Compound  Symmetry  System  Functional  Remark  Result  experimental value
CaInICl2  Cmc21, orthorhombic  -  r²SCAN  -  volume per atom 32.8 Å³/atom  -
CdHgSnSiBi4  I-4  -  PBEsol  -  formation energy from the elements 0.19 eV per atom  -
ordered MgZn0.5Cd0.5PtO4  Imm2, orthorhombic  under uniaxial strain of -0.5% in the [010] direction  PBEsol  -  total energy per atom referenced to zero strain 0.197 meV per atom; stress along the uniaxial loading direction (positive for tension) -1.074 GPa  -
La4Se3O4  Amm2, orthorhombic  -1.6% isotropic strain within the (010) plane  AM05  -  total energy per atom referenced to zero strain 5.168 meV per atom; mean in-plane stress σ∥ (positive = tensile) -2.455 GPa  -
Ba3Zr2SnO9  P-3m1, trigonal  -  rigid-ion Morse (force field)  -  bulk modulus 170 GPa  -
anatase TiO2  I41/amd, tetragonal  -  PBEsol  doubtful: two programs disagree under PBEsol  lattice contribution to the c-axis thermal conductivity at room temperature 6.272 W/(m·K)  TiO2 (I41/amd): thermal conductivity 4.3 W/(m K) (film, 345 nm, along c, 295 K, time-domain thermoreflectance)
Ti2CuAl3  R-3m, rhombohedral  +1.5% isotropic strain within the (11-20) plane  r²SCAN  -  magnetic moment per atom 0.31 μB per atom  -
AgAlSnTe4  I-4, tetragonal  -  HSE06  -  calculated Eg 1.32 eV  -
zinc blende AlSb  -  shear strain of +0.75% between the [110] and [001] directions  PET-OMAD-S (machine-learned potential)  -  total energy per atom referenced to zero strain 0.189 meV per atom; tangential stress 0.282 GPa  -
CrFe2Ni  P4/mmm, tetragonal  at 2.5 GPa  r²SCAN  doubtful  a 3.543 Å; cell length c 3.657 Å; density 8.044 g/cm³; mean nearest-neighbour distance 2.505 Å; mean distance between the chromium site and the 12 closest atoms 2.532 Å  -
La6LuScO2  Fm-3m  -  PBEsol  without LO-TO splitting  maximum zone-center phonon frequency (no LO-TO splitting) 338 cm^-1  -
Rh2CuGa  Fm-3m  -  HSE06  -  density of electronic states g(E) within roughly 0.2 eV on either side of the Fermi level 0.499 states/eV per atom; Fermi velocity averaged over the Fermi surface 6.792 10⁵ m/s  -
ScCoSi  P4/nmm, tetragonal  in the LuCoSi lattice  PET-OMat-S (machine-learned potential)  without LO-TO splitting  maximum zone-center phonon frequency (no LO-TO splitting) 345 cm^-1  -
Hf4SnPbAs6  I-42m, tetragonal  under biaxial strain of +1.6% in the (100) plane, other dimensions fixed  optB88-vdW  doubtful  density of electronic states g(E) within roughly 0.4 eV on either side of the Fermi level 0.413 states/eV per atom  -
Mg3PtSi3Ge2  P-62m, hexagonal  -  HSE06  -  density of electronic states g(E) within roughly 0.2 eV on either side of the Fermi level 0.261 states/eV per atom; elastic stiffness constant C11 84.10 GPa; elastic stiffness constant C12 115.8 GPa; elastic stiffness constant C13 43.43 GPa; elastic stiffness constant C33 190.0 GPa; elastic stiffness constant C44 19.55 GPa  -
Ag3VTe4  P-43m, cubic  -  rSCAN  doubtful: it includes the strain energy of another functional's geometry  formation energy from the elements -0.21 eV per atom  -
WMo2Pt  Ama2, orthorhombic  in the TiMo2Pt lattice  HSE06  -  density of electronic states g(E) within roughly 0.2 eV on either side of the Fermi level 0.697 states/eV per atom  -
Sb2Te3  P21/m, monoclinic  -  LDA  -  volume per atom 33.3 Å³/atom  Sb2Te3 (R-3m): volume 31.24 Å³/atom (diffraction)
ordered Ta0.5Nb0.5As0.5P1.5  Cm, monoclinic  -  MACE-MPA-0 (machine-learned potential)  -  arithmetic mean of the Voigt and Reuss shear moduli 78.78 GPa; isotropic Young's modulus in the Voigt–Reuss–Hill (VRH) scheme 203.2 GPa; Poisson's ratio νH in the Hill approximation 0.290; speed of sound (longitudinal, polycrystalline) 5.989 km/s; speed of sound (shear waves, polycrystal) 3.259 km/s; Debye temperature from elastic constants 425.3 K  -
YRu  Pm-3m, cubic  -  PET-OMAD-S (machine-learned potential)  -  volume per atom 18.9 Å³/atom  -
CdAu2Sn  Fm-3m, cubic  -  HSE06  -  calculated Eg 0.00 eV  -
CaF2  Fm-3m  -  PBEsol  -  lowest optical phonon frequency at Γ (imaginary shown as negative) 249.0 cm^-1; direction-averaged lattice contribution to the thermal conductivity at room temperature 8.802 W/(m·K); lattice thermal conductivity (κxx + κyy + κzz)/3 at room temperature with one isotope per element 8.841 W/(m·K)  thermal conductivity 9.71 W/(m K) (fluorite)
tetragonal SrHfO3  I4/mcm, tetragonal  -  PBEsol  -  calculated Eg 4.09 eV  SrHfO3 (cubic perovskite, Pm-3m): band gap 6.1 eV
ZrSe2I2  C2/m, monoclinic  +2% isotropic strain within the (001) plane  r2SCAN+D3(BJ)  -  volume per atom 33.7 Å³/atom  -
PdIn  P63/mmc, hexagonal  -  WC  -  volume per atom 20.3 Å³/atom  -
Ba2Hf3S8  C2/m, monoclinic  -  PBEsol  -  Debye temperature from elastic constants 199.8 K  -
ordered BeS0.2Se0.8  R3m, rhombohedral  -  r²SCAN  -  formation energy from the elements -0.99 eV per atom  -
TaW4  R-3m, rhombohedral  -  OFR2  -  formation energy from the elements -0.08 eV per atom  -
Mg2Si2PSbAs2  C2  -  r²SCAN  -  electron band mass 0.30 mₑ  -
rock-salt ScS  Fm-3m  +3.6% uniaxial strain along [110]  HSE06  -  volume per atom 17.6 Å³/atom  unstrained ScS (Fm-3m): volume 17.23 Å³/atom (diffraction)
TaGeSi  C2/m, monoclinic  -  LDA  -  density of electronic states g(E) within roughly 0.2 eV on either side of the Fermi level 0.279 states/eV per atom  -
τ-MnAl  -  under biaxial strain of -2.4% in the (110) plane, other dimensions fixed  HSE06  doubtful  total energy per atom referenced to zero strain 13.18 meV per atom; mean in-plane stress σ∥ (positive = tensile) -5.902 GPa  -